| formula | space group | system | theory | result | observed |
|---|---|---|---|---|---|
| PbLaAlS4 | P21/m | - | M11 | computed Eg (direct) 7.928 eV | - |
| ordered AlP0.375Sb0.625 | P3m1 | - | HSE12s | computed Eg (direct) 0.641 eV | - |
| Zn2Hg2SSe3 | R3m | - | HSE06 | computed Eg (direct) 0.553 eV | - |
| orthorhombic Sb2S3 | - | +1.5% strain along [001], no Poisson relaxation | r2SCAN+rVV10 | computed Eg (direct) 1.579 eV | unstrained Sb2S3 (Pnma): smallest direct gap = 1.72 eV (single crystal, optical absorption) |
| Mg2HgSSe2 | Cmc21 | - | HSE06 | computed Eg (direct) 2.578 eV | - |
| C4H3BrN2 | P21/c | - | r2SCAN+D4 | computed Eg (direct) 3.668 eV | - |
| Pb3SnHgTe5 | R3m | - | evGW0@r2SCAN | computed Eg (direct) 0.697 eV | - |
| double perovskite Ba2CdWO6 | - | at 3 gigapascals | HSE06@PBE | computed Eg (direct) 5.116 eV | - |
| HgN3 | P21/c | - | B1WC | computed Eg (direct) 3.667 eV | - |
| Hf2ZrTiO8 | C2/m | - | CAM-B3LYP | computed Eg (direct) 7.275 eV | - |
| Cd6S2SeTe3 | P3m1 | - | HSEsol | computed Eg (direct) 0.730 eV | - |
| BaSn2O3 | C2/c | at 2 gigapascals | r2SCAN+D3(BJ) | computed Eg (direct) 1.799 eV | - |
| CaTiO3 | I4/m | - | r2SCAN | computed Eg (direct) 4.103 eV | CaTiO3 (orthorhombic perovskite, Pnma): smallest direct gap = 3.5 eV (Gamma-Gamma, approximate) |
| AgScTe2 | I-42d | - | PBEsol | computed Eg (direct) 1.560 eV | - |
| Sc4InAl2N7 | R-3m | at 3 gigapascals | HSE06 | computed Eg (direct) 2.759 eV | - |
| CdTiO3 | Pnma | +1.6% uniaxial strain along [001] | evGW0@r2SCAN | computed Eg (direct) 3.868 eV; median of the energy distribution of optical transitions 7.104 eV | unstrained CdTiO3 (Pnma): band gap = 2.8 eV (powder, diffuse reflectance) |
| cubic Ag3PO4 | - | +2.25% biaxial strain in (001), no Poisson relaxation | r2SCAN | computed Eg (direct) 0.649 eV | - |
| Ti2SnPtS8 | P3m1 | (0001) in-plane biaxial strain of -1.6% | HSE06 | computed Eg (direct) 1.233 eV | - |
| C9H8BrNO | P-1 | - | rVV10 | computed Eg (direct) 2.749 eV | - |
| CH6BF4N3 | R3m | at 4 gigapascals | HISS | computed Eg (direct) 8.251 eV; hole effective mass mh* harmonically averaged over directions 2.791 m₀ | CH6BF4N3 (R3m) at ambient pressure: optical gap = 6.42 eV (UV transmission cut-off edge) |
| Ti2Au2AlGa | P-4m2 | - | PBEsol | computed Eg (direct) 0.704 eV | - |
| Fe4Si3Ge5 | C2 | - | HISS | computed Eg (direct) 0.984 eV | - |
| BiSbSeTe2 | C2 | - | HSE06 | computed Eg (direct) 0.938 eV | - |
| B-type Y2O3 | - | at 5 gigapascals | HSE06 | computed Eg (direct) 5.908 eV; median of the energy distribution of optical transitions 10.84 eV | Y2O3 (Ia-3) at ambient pressure: band gap = 5.5 eV |
| CH5NS2 | Pc | at 4 gigapascals | HSEsol | computed Eg (direct) 2.195 eV | - |
| InAl3As2P2 | P3m1 | - | rMS-RPBEl | computed Eg (direct) 1.976 eV | - |
| CdAt2 | R-3m | - | r2SCAN+rVV10+SOC | computed Eg (direct) 1.013 eV | - |
| C2Cl4N3P | Cmcm | at 4 GPa | evGW0@PBEsol | computed Eg (direct) 5.713 eV | - |
| BaSrLaBiO6 | Cm | - | B1WC | computed Eg (direct) 3.703 eV; median of the energy distribution of optical transitions 9.156 eV | - |
| KAgF2 | Pmma | - | HSE06 | computed Eg (direct) 3.155 eV | - |
| C11H15CuCl2N2O2 | P1 | - | GW (G₀W₀@r2SCAN) | computed Eg (direct) 2.633 eV | - |
| Mo4Te7Se | Cm | -3.6% biaxial strain in the (100) plane | HSE06@PBE | computed Eg (direct) 1.149 eV | - |